Computed values

With PBE, we obtain for Fe2MnPt3Ni2 [Pmmm] (remark: doubtful: it includes the strain energy of another functional's geometry) a ΔH_f of -0.20 eV/atom.
Calculations on rutile NbO2 with PBE yield a cell length a of 4.963 Å, a unit-cell edge length c of 2.919 Å, a ρ_calc of 5.770 g/cm^3 and a ⟨d_NN⟩ of 2.031 Å. Experimentally, it has a = 4.84 Å (rutile) and a density of 5.9 g/cm³ (rutile type).
With PET-MAD-S 1.6+D3(BJ) (machine-learned potential), we obtain for Ga4Se3S [P-6m2] an elastic constant C44 of 9.95 GPa and a Poisson's ratio (Hill) of 0.254.
With PBEsol, we obtain for Al3Ni [No. 166] (+1.5% biaxial strain in the (0001) plane) a cell length a of 2.858 Å, a unit-cell edge length c of 24.52 Å, a ρ_calc of 4.008 g/cm^3, a ⟨d_NN⟩ of 2.537 Å, a minimum first-shell distance around Al of 2.442 Å and a maximum distance from Al to its first-shell neighbors of 2.858 Å. In the lab, unstrained Al3Ni (Pnma) shows a density of 3.957 g/cm³ (X-ray).
Calculations on Al5YN6 [No. 164] with PBEsol yield a volume per atom of 9.3 Å³ per atom.
Calculations on AlSc2N3 [No. 164] (+0.8% uniaxial strain along [0001]) with PBEsol0 yield a calculated minimum direct band gap of 3.709 eV.
With r2SCAN+D3(BJ), we obtain for Al2In2N3Sb [No. 156] (-3% biaxial strain in the (0001) plane) a volume per atom of 15.5 Å³ per atom.
With PBEsol, we obtain for cochromite (Cr2CoO4) (-1.6% biaxial strain in the (001) plane) a largest local magnetic moment (spin contribution) of 2.721 μ_B, an E(ε) − E(0) of 4.070 meV per atom and an average in-plane stress (σ_xx + σ_yy)/2 (tensile > 0) of -3.764 GPa.
Calculations on Sb2S3 [No. 166] with PBE+D3(BJ) yield a calculated band-gap energy of 0.21 eV. Experiment gives Sb2S3 (orthorhombic stibnite, Pnma) a band gap of 1.7 eV (single crystal, optical absorption).
With r2SCAN, we obtain for Nb3Zr2N5 [No. 166] (on the lattice of Ti2Nb3N5) a ⟨d_NN⟩ of 2.163 Å and a mean bond length between the Zr site and its 6 nearest neighbours of 2.191 Å.
Calculations on Ni2ScLiO4 [No. 129] with PBE+U yield a magnetic moment of 0.00 μB per atom.
With MACE-MPA-0 (machine-learned potential), we obtain for LuAlS3 [C2/m] a ΔH_f of -1.49 eV/atom.